Computed values

According to r²SCAN, triclinic Ag₂₄RuSb₇O₃₂ (space group P1, #1) has a density ρ of 7.59 g/cm3, an energy relative to competing phases of 5 meV per atom and a cohesive energy E_c of 3.62 eV atom⁻¹. According to r²SCAN, the (331) surface of Sr2AuBi (space group Fm-3m) has a surface formation energy of 0.54 J m-2. According to r²SCAN, the (001) surface of Ba5In4Bi5 (space group P4nc) (remark: on the Ba side of (001), N next to Ba, H to Ba and Bi) has a NH₃ dissociation barrier relative to the adsorbed molecule at the r2SCAN level of 1.14 eV, a dissociative adsorption barrier of gas-phase NH₃ (r2SCAN) of 0.58 eV, an energy of dissociatively adsorbed NH₃ with adjacent fragments, using the r²SCAN functional of -0.06 eV and a r2SCAN saddle-point energy for NH₃ dissociation of 0.576 eV. According to r²SCAN, orthorhombic Sm-Pd-Ga compound SmPdGa (space group Pnma, #62) has an enthalpy of formation of -0.92 eV atom⁻¹. At the r²SCAN+U level, the (010) surface plane of triclinic nickel tin tantalum oxide (Ni₇SnTa₁₆O₄₈) (space group P1̄, #2) shows a surface formation energy of 1.43 J m-2. According to r²SCAN, helium at an interstitial site (Heᵢ) in hexagonal zirconium gallium carbide (Zr₂GaC) (space group P6₃/mmc, #194) has an E_bind (single He interstitial) of -1.32 eV, an excess volume of the cell with one added He atom over the pristine cell of 4.2 Å^3 and a change in total magnetic moment of the cell on adding one He atom of 0.00 Bohr magnetons. At the r²SCAN level, hexagonal Gd-Rh-Tl compound Gd₃Rh₂Tl₃ (space group P6̄2m, #189) shows a modulus of rigidity of 30 GPa and a Young's modulus of elasticity of 81 GPa. According to r²SCAN, the (0001) surface plane of trigonal barium aluminum titanium oxide (BaAl₂Ti₂O₈) (space group P3̄, #147) (remark: may be polar) has a surface formation energy of 1.90 J m-2. In the lab, Mo2BC (Cmcm) shows a density of 8.74 g/cm³ (from unit cell). At the r²SCAN level, orthorhombic Mo₂BC (space group Cmcm, #63) shows a density ρ of 8.63 g/cm3, an energy relative to competing phases of 63 meV per atom, a cohesive energy E_c of 6.55 eV atom⁻¹ and a density of states at the Fermi level of 0.36 per eV per atom. According to r²SCAN, the (100) surface plane of cubic lanthanum platinum chloride (La₃PtCl₃) (space group I4₁32, #214) has a r2SCAN molecular adsorption energy of CH₄ of -0.21 eV. At the r²SCAN level, cubic Co-Cu-Al compound CoCu₃Al₄ (space group Im3̄m, #229) shows an enthalpy of formation of -0.29 eV atom⁻¹. At the HSE level, orthorhombic sodium cadmium fluoride (Na₂CdF₄) (space group Pbam, #55) shows a computed band-gap energy of 6.12 eV. According to HSE, triclinic praseodymium dysprosium indium oxide (Pr₁₇Dy₆InO₃₆) (space group P1, #1) (remark: 4f levels left out) has a computed band-gap energy of 4.97 eV. At the r²SCANh level, CuPN2 (space group I-42d) shows a magnetic moment per atom of 0.00 Bohr magnetons per atom. In the lab, LaMg2 (Fd-3m) shows a density of 3.677 g/cm³. According to r²SCAN, C15 LaMg2 (space group Fd-3m) has a density ρ of 3.66 g/cm3, an energy relative to competing phases of -7 meV per atom, a cohesive energy E_c of 2.60 eV atom⁻¹ and a density of states at the Fermi level of 0.74 per eV per atom. At the GGA-PBEsol level, triclinic Ca₁₆Sn₁₅SiO₄₈ (space group P1̄, #2) shows a computed band-gap energy of 2.37 eV. According to r²SCAN, cubic platinum gallium germanide (PtGaGe) (space group F4̄3m, #216) has a modulus of rigidity of 24 GPa and a Young's modulus of elasticity of 68 GPa. At the r²SCAN+rVV10 level, hexagonal Sr-Pd compound SrPd₅ (space group P6/mmm, #191) shows an elongation of the equilibrium crystal habit of 1.11, a particle flatness (Wulff model) of 1, a percentage of total facet area from the dominant form in the equilibrium morphology of 27 %, a weighted surface energy of the Wulff shape of 1.656 J m-2, a formation energy of a 5 nm nanoparticle of -0.129 eV atom⁻¹ and a sphericity Ψ of the equilibrium particle shape of 0.98. At the r²SCAN+rVV10 level, the (001) surface plane of tetragonal Ag₂ZnSiTe₄ (space group I4̄2m, #121) shows a depth of the valence band maximum below the vacuum level in semilocal DFT of 4.48 eV and an electron affinity χ from a semilocal functional of 3.86 eV. According to r²SCAN+rVV10, the (101) surface plane of orthorhombic sodium silver telluride (NaAgTe) (space group Pnma, #62) has a VBM depth below vacuum of 3.79 eV. Experimentally, LuVO4 (I41/amd) has a band gap of 3.87 eV (luminescence excitation spectra). At the HSE level, LuVO4 (space group Cmcm) shows a computed direct gap E_g^dir of 4.86 eV. According to r²SCAN, hexagonal zirconium tin phosphide (Zr₅Sn₃P) (space group P6₃/mcm, #193) has a bulk elastic modulus of 117 GPa. At the r²SCAN level, the (111) surface plane of monoclinic NiFe₈Ga₇Te₈O₄₈ (space group C2, #5) shows a surface formation energy of 1.04 J m-2. According to r²SCAN, tetragonal Mn-Co-Ga compound Mn₃Co₄Ga (space group I4/mmm, #139) has a magnetic moment per atom of 1.80 Bohr magnetons per atom.